First-principles data

tetragonal SiC (P42/mnm, No. 136), -2% axial strain in the [100] direction
functional: PET-MAD-S 1.6 (machine-learned potential)
ΔE vs. the undeformed cell: 4.024 meV/atom
uniaxial stress (tension positive): -5.910 GPa

rhombohedral Ga7As2Sb5 (R3m, No. 160)
functional: PBEsol
bulk modulus B: 55 GPa

AlBr2I (P-1), at 6 GPa
functional: LDA
calculated band gap E_g: 1.99 eV

orthorhombic ZrPd5 (Cmmm, No. 65)
functional: PET-OMat-S (machine-learned potential)
remark: without LO-TO splitting
highest-frequency Γ mode without LO–TO splitting: 191 cm⁻¹

rhombohedral Ta2CoAl3 (R-3m, No. 166)
functional: LDA
V/N: 14.1 Å³ per atom

Sr3GeO4 (Amm2)
functional: N12-SX
calculated direct band gap: 3.125 eV

orthorhombic BaFBr (Pnma, No. 62)
functional: PBEsol
lowest zone-center optical phonon frequency (negative if imaginary): 20.46 cm⁻¹
direction-averaged optical dielectric constant: 2.796
static refractive index n(0) averaged over directions: 1.672
observed: BaFBr (P4/nmm): refractive index = 1.738 (powder, at 589 nm, in the basal plane, grain immersion in white light)

orthorhombic Mn2Fe4Al5Sn (Imm2, No. 44)
functional: PBEsol
formation enthalpy: -0.09 eV per atom

monoclinic InOF (P21/c, No. 14), at the lattice parameters of ScOF
functional: PBEsol
remark: doubtful
direction-averaged optical dielectric constant: 3.762
static refractive index n(0) averaged over directions: 1.940

monoclinic NbPt (P2/m, No. 10), at the lattice parameters of NbCu
functional: HSE06
remark: without LO-TO splitting
highest-frequency Γ mode without LO–TO splitting: 259 cm⁻¹

cubic Sc4Rh4Te3S (P-43m, No. 215)
functional: r2SCAN
V/N: 19.8 Å³ per atom

cubic Lu6Al2O (Fm-3m, No. 225)
functional: HSE06
Poisson's ratio (Voigt–Reuss–Hill average): 0.225
speed of sound (longitudinal, polycrystalline): 3.792 km s⁻¹
speed of sound (shear waves, polycrystal): 2.260 km s⁻¹
θ_D^el: 263.1 K

orthorhombic Y6Zn3AlGa2 (Immm, No. 71), +2.4% axial strain in the [001] direction
functional: PBEsol
remark: without LO-TO splitting
highest-frequency Γ mode without LO–TO splitting: 262 cm⁻¹

SnH (R-3m)
functional: PBE0
remark: doubtful
calculated direct band gap: 1.085 eV

Sr4Ti3O10 (I4/mmm), -1% biaxial strain in the (001) plane
functional: PBEsol
static dielectric constant ε_0: 122.2
observed: unstrained Sr4Ti3O10 (Ruddlesden-Popper n=3, I4/mmm): static permittivity = 76.1 (ceramic, 300 K, dielectric measurement)

rhombohedral Ga4Al3N4As3 (R3m, No. 160)
functional: r2SCAN
V/N: 15.6 Å³ per atom

In2SiS (R-3m)
functional: HSE06
lowest zone-center optical phonon frequency (negative if imaginary): 63.27 cm⁻¹

triclinic NaHgBiBr3Cl3 (P1, No. 1)
functional: SOGGA
hole eff. mass (directional harmonic avg.): 2.002 m_0

tetragonal NaLiAl2Te4 (I-4, No. 82)
functional: r2SCAN+D3(BJ)
lowest zone-center optical phonon frequency (negative if imaginary): 43.87 cm⁻¹
direction-averaged optical dielectric constant: 5.348
static refractive index n(0) averaged over directions: 2.312
birefringence n_∥ − n_⊥ relative to the optic axis: 0.024

tetragonal Al2PtPd (P4/mmm, No. 123)
functional: optB88-vdW
formation enthalpy: -0.91 eV per atom

tetragonal Ir3Ga2Al (P4/mmm, No. 123)
functional: PET-OMat-S (machine-learned potential)
single-crystal elastic constant C44: 87.26 GPa
Poisson's ratio (Voigt–Reuss–Hill average): 0.367
speed of sound (longitudinal, polycrystalline): 4.527 km s⁻¹
speed of sound (shear waves, polycrystal): 2.072 km s⁻¹
θ_D^el: 287.8 K

LiPtAl2 (Fm-3m)
functional: PET-OMAD-S (machine-learned potential)
formation enthalpy: -0.82 eV per atom

tetragonal Be2GeTiP4 (I-4, No. 82)
functional: PBEsol
single-crystal elastic constant C33: 122.3 GPa
single-crystal elastic constant C44: 25.46 GPa
Poisson's ratio (Voigt–Reuss–Hill average): 0.365
speed of sound (longitudinal, polycrystalline): 6.240 km s⁻¹
speed of sound (shear waves, polycrystal): 2.877 km s⁻¹
θ_D^el: 369.7 K

tetragonal ordered In0.75Al0.25P (I-42m, No. 121)
functional: PET-OMAD-S (machine-learned potential)
V/N: 24.0 Å³ per atom

rhombohedral CdPb3S3Se (R3m, No. 160), at the lattice parameters of CdHg3S3Se
functional: PBEsol
remark: doubtful: a control may not isolate what it is meant to, or may not be quite as described
lowest zone-center optical phonon frequency (negative if imaginary): -46.48 cm⁻¹

ZnGa2GeO6 (P-3m1)
functional: r2SCAN+D3(BJ)-ATM
V/N: 11.0 Å³ per atom

chalcopyrite BeSiN2 (I-42d, No. 122)
functional: PBEsol
formation enthalpy: -1.34 eV per atom

tetragonal MgGa2PbN4 (I-42m, No. 121)
functional: PET-OMAD-S (machine-learned potential)
single-crystal elastic constant C44: 89.40 GPa
Poisson's ratio (Voigt–Reuss–Hill average): 0.295
speed of sound (longitudinal, polycrystalline): 5.805 km s⁻¹
speed of sound (shear waves, polycrystal): 3.128 km s⁻¹
θ_D^el: 441.1 K

NbV3O10 (Pm)
functional: MACE-MPA-0+D3(BJ) (machine-learned potential)
bulk modulus B: 80 GPa

VCrC (P3m1)
functional: r2SCAN
calculated band gap E_g: 0.00 eV

orthorhombic Li2O (Pnma, No. 62)
functional: r2SCAN+D3(BJ)-ATM
V/N: 7.4 Å³ per atom
observed: Li2O (Fm-3m): volume = 8.19 Å³/atom (diffraction)

monoclinic Au2HgSiS3Te (Cm, No. 8), (001) in-plane biaxial strain of +2.25%, no out-of-plane cell relaxation
functional: r2SCAN
remark: without LO-TO splitting
highest-frequency Γ mode without LO–TO splitting: 497 cm⁻¹